Benchmark for K2Re3S6 (C2/c)

Volume: calculated: r²SCAN+rVV10 21.4 Å³/atom; r²SCAN 21.94 Å³/atom | experiment: 21.43 Å³/atom (diffraction)